Within PBEsol, PtNi4Zn5 (C2/m) (+3% uniaxial strain along [100], other dimensions held) (remark: doubtful) is found to have a density of states at the Fermi level of 0.281 states/eV per atom.

Within PBEsol, ZrMoP (P-62m) is found to have a density of states at the Fermi level of 0.438 states/eV per atom.

TiVSi2 (Cmmm) was studied in LDA (VWN), where its density of states at the Fermi level equals 0.650 states/eV per atom and its mean Fermi velocity equals 3.283 10⁵ m/s.

Within r²SCAN+rVV10, WVS2Te2 (P3m1) (+4.5% equibiaxial strain in (0001)) is found to have a density of states at the Fermi level of 0.187 states/eV per atom, a spin polarisation near the Fermi level of 77.07 % and a largest spin moment on one atom of 1.115 μB.

SrFeO2 (P4/mmm) was studied in PBEsol, where its density of states at the Fermi level equals 0.815 states/eV per atom, its mean Fermi velocity equals 1.770 10⁵ m/s, its spin polarisation near the Fermi level equals -99.43 % and its largest spin moment on one atom equals 3.474 μB. Measurements on it find an ordered moment of 3.6 μB (for Fe, at 10 K, by neutron diffraction, on a powder).

Within PBE, SnGe (F-43m) (at 6 GPa) is found to have a density of states at the Fermi level of 0.010 states/eV per atom.

Within WC, Ta2MoCd (Fm-3m) (remark: doubtful) is found to have a density of states at the Fermi level of 0.206 states/eV per atom and a mean Fermi velocity of 2.374 10⁵ m/s.

Zr3N (R-3c) (-1.5% equibiaxial strain in (0001)) was studied in r2SCAN, where its density of states at the Fermi level equals 0.783 states/eV per atom, its energy relative to the unstrained cell equals 6.912 meV/atom and its mean in-plane stress, positive in tension equals -4.045 GPa.